Task: estimate the HSE06@PBE result for GeSi2O6 (space group C222) (-3% biaxial strain in the (001) plane).
Answer: calculated smallest direct gap 6.532 eV

Task: estimate the GW (G0W0 from PBE) result for In2AlAs3 (space group I-4m2) (-3% uniaxial strain along [110]).
Answer: calculated smallest direct gap 0.861 eV

Task: estimate the PBE+D3(BJ) result for In3Ga3S2Se4 (space group Cm) (-2.25% biaxial strain in the (001) plane, other dimensions held).
Answer: calculated smallest direct gap 0.601 eV

Task: estimate the WC result for HfZr2TiO8 (space group Pm) (-1.5% biaxial strain in the (001) plane).
Answer: calculated smallest direct gap 3.563 eV

Q: What does WC give for a 2D sheet of HfSe2?
A: The calculated smallest direct gap is 1.433 eV.

Task: estimate the PBE+D3(BJ) result for ZrNCl (space group R-3m) (at 4.5 GPa).
Answer: calculated smallest direct gap 2.187 eV
Measurements on ZrNCl (R-3m) at ambient pressure find a smallest direct gap of 3.4 eV (at an unstated temperature, by optical absorption).

Task: estimate the DFT (PBEsol) result for GeSi3O8 (space group C2/m) (-0.75% biaxial strain in the (100) plane).
Answer: calculated smallest direct gap 3.998 eV

Q: What does MS2 give for pyrochlore La2Ti2O7 (space group Fd-3m) (+3% biaxial strain in the (110) plane)?
A: The calculated smallest direct gap is 3.094 eV.
Experiment gives unstrained La2Ti2O7 (monoclinic perovskite, P21) a band gap of 3.8 eV.

Task: estimate the r²SCANh result for HfGe2SiO8 (space group Pm).
Answer: calculated smallest direct gap 3.435 eV

Task: estimate the HSEsol result for Sc2GaAlO6 (space group R3).
Answer: calculated smallest direct gap 6.417 eV

Task: estimate the HSE06@PBE result for ordered Ge1.5Si1.5N4 (space group Pm) (+3% biaxial strain in the (100) plane, other dimensions held).
Answer: calculated smallest direct gap 3.858 eV

Q: What does DFT (PBEsol) give for Cd2Zn2S3Se (space group P3m1) (+3% biaxial strain in the (0001) plane)?
A: The calculated smallest direct gap is 1.113 eV.

Q: What does hybrid DFT (HSE06) give for Sc3GaAs4 (space group P3m1) (on the lattice of In3GaAs4)?
A: The calculated smallest direct gap is 1.586 eV.

Task: estimate the HSE06@PBE result for AlPO4 (space group I-4) (+2% biaxial strain in the (001) plane, other dimensions held).
Answer: calculated smallest direct gap 7.527 eV

Task: estimate the hybrid DFT (HSE06) result for a 2D sheet of In2GaAlSe6 (+1.5% biaxial strain in its plane).
Answer: calculated smallest direct gap 1.965 eV

Q: What does DFT (LDA) give for ordered MoS0.25Se1.75 (space group Cm) (at 1 GPa)?
A: The calculated smallest direct gap is 1.084 eV.

Q: What does HSEsol give for TiO2 (space group P3121)?
A: The calculated smallest direct gap is 5.024 eV.
In the lab, TiO2 (anatase, I41/amd) shows a smallest direct gap of 3.5 eV.

Task: estimate the DFT (r2SCAN) result for HfSiO4 (space group I41md) (at 15 GPa).
Answer: calculated smallest direct gap 4.032 eV

Task: estimate the HSE06@PBE result for SnGe2SiO8 (space group Pm) (-4.5% uniaxial strain along [010]).
Answer: calculated smallest direct gap 3.978 eV

Task: estimate the SCAN result for SnBrI (space group P3m1).
Answer: calculated smallest direct gap 2.162 eV

Task: estimate the HSE06@PBE result for MgSn3Cd2O6 (space group P4mm) (at 1.5 GPa).
Answer: calculated smallest direct gap 1.508 eV

Task: estimate the DFT (PBE) result for Ba2CaHf3O9 (space group Amm2) (-2.4% uniaxial strain along [100]).
Answer: calculated smallest direct gap 3.943 eV

Q: What does PBE0@PBE give for WO3 (space group Cmcm) (+3.6% uniaxial strain along [001], other dimensions held)?
A: The calculated smallest direct gap is 3.429 eV.
In experiments on unstrained WO3 (P21/c), the smallest direct gap is 3.5 eV (direct optical gap, photoelectrochemical).

Task: estimate the GW (G0W0 from PBE) result for Rb2PtCl4 (space group P4/mmm).
Answer: calculated smallest direct gap 4.615 eV

Task: estimate the PBE0@PBE result for 10H-ZnS (-1% uniaxial strain along [11-20]).
Answer: calculated smallest direct gap 4.070 eV
When unstrained ZnS (zincblende, F-43m) is measured, the band gap is 3.68 eV (300 K).

Q: What does HSE06@PBE give for rhombohedral KNbO3 (space group R3m) (+1% uniaxial strain along [0001])?
A: The calculated smallest direct gap is 5.274 eV.

Q: What does HSE06@PBE give for MgCdZnO3 (space group Cm) (+3% uniaxial strain along [001], other dimensions held)?
A: The calculated smallest direct gap is 2.332 eV.

Q: What does HSEsol give for Ba2ScNbO6 (space group P4/mmm)?
A: The calculated smallest direct gap is 1.809 eV.

Task: estimate the PBE0@PBE result for PbSn2O3 (space group P4/nmm).
Answer: calculated smallest direct gap 2.697 eV

Q: What does HSE06@PBE give for InGa2AlO6 (space group R3) (-0.75% uniaxial strain along [1-100])?
A: The calculated smallest direct gap is 4.825 eV.

Task: estimate the PBE0@PBE result for SnSi5 (space group Imm2) (at 1 GPa).
Answer: calculated smallest direct gap 1.753 eV

Task: estimate the DFT (PBEsol) result for ordered Mg0.5Zn0.5Se (space group P3m1) (+0.75% uniaxial strain along [0001]).
Answer: calculated smallest direct gap 1.553 eV